Calculated properties

compound; symmetry; case; experiment; method; remark; result
CsErZnSe3; Cmcm; -; volume 29.45 Å³/atom (153 K, diffraction); r2SCAN+rVV10; -; volume 29.1 Å³/atom
ZnTe, doped with 10^18.3 cm⁻³ As, grown at 900 °C with anion share 0.25; -; -; -; VASP (PBEsol); -; "log10 of the holes per cm³ 18.42; log10 of the compensating charge per cm³ 13.58; supersaturation -0.941 eV"
LiMgAuSn; F-43m; -; -; r2SCAN; -; "density 7.71 g/cm³; cohesive energy 2.82 eV/atom; states at Fermi level 0.164 per eV per atom"
MgHgO2; P63/mmc; -; -; r2SCAN+rVV10; -; energy of formation -1.74 eV/atom
Tl2PtSe4; I4/m; -; -; HSE06; -; calculated band gap 0.45 eV
Ba2ScInO5; Ima2; -; -; r2SCAN; -; calculated least direct gap 2.46 eV
SrLaBiTe; P4/mmm; -; -; r2SCAN+rVV10; -; energy of formation -1.63 eV/atom
RhB; Cmcm; -; -; r2SCAN; -; energy of formation -0.34 eV/atom
YRh2Sb; Fm-3m; (111) surface; -; r2SCAN; -; work function 4.57 eV
Ba4Al5; P63/mmc; -; density 3.88 g/cm³ (single crystal, measured density); r2SCAN; -; density 3.93 g/cm³
Si: the Si(001) surface with 1 Al and 3 H added, structure dc3948; -; -; -; our DFT code (PBEsol); -; energy from the start 0.05 eV
RaRh2; P4332; -; -; r2SCAN; -; volume 26.0 Å³/atom
Ge_(1−x)Si_x (x = 50%) doped with 10^19.5 cm⁻³ Ga and grown at 850 °C; -; -; -; VASP (PBEsol); in holes, at the solubility limit; log10 of the doping limit per cm³ 20.63
zinc-doped GaSb with a dopant concentration of 10^18 cm⁻³, grown at 700 °C and anion share 1; -; -; -; our DFT code (r2SCAN); in holes, at the solubility limit; log10 of the doping limit per cm³ 20.80
ScNiGa4; Cmcm; -; -; r2SCAN; -; net moment 0.00 μB/atom
full-Heusler Pd2MnSn; -; -; ordered moment 4.2 μB (for Mn), saturation moment per atom 1.05 μB (ground state); r2SCAN; -; "largest atomic moment 4.21 μB; magnetisation 0.78 T; size of the spin polarisation at Fermi level 10 %"
B1 ZrN; -; (100)-oriented surface; ZrN (Fm-3m): work function 3.9 eV; PBE; -; work function 2.29 eV
H2N-Si-CH2-Si-NH2 dimer configuration (strain ε = −1%); -; -; -; PBE; -; "strain and crowding energy 0.68 eV per dimer; ionisation energy 3.24 eV"
half-Heusler NbRuSb; -; -; -; r2SCAN+rVV10; -; net moment 0.00 μB/atom
0.7 µm of Al3InP4, doped to 3e16 cm⁻³; -; -; -; band-to-band tunnelling in the simulated diode, from HSE06-matched PBE bands; an upper limit; log10 of the tunnelling current at breakdown -20 A/cm²
SnGeO3; R-3; -; -; vdW-DF3-opt2; -; volume 15.1 Å³/atom
4H polytype of SiC containing 10^20 Al dopant atoms/cm³ after 1800 °C growth in a 10^−1 bar hydrogen ambient with anion share 1 followed by annealing at 1200 °C; -; -; -; VASP (PBEsol); hydrogen from H2 or its compound with the anion, whichever gives it the lower chemical potential; "log10 of the holes per cm³ 19.40; acceptor level 0.160 eV; supersaturation -0.314 eV"
PX-phase PbTiO3; -; (310)-oriented surface; -; r2SCAN+rVV10; -; surface energy 0.70 J/m2
ordered PbTe0.5S0.5; R-3m; -; -; r2SCAN+rVV10; -; energy of formation -0.56 eV/atom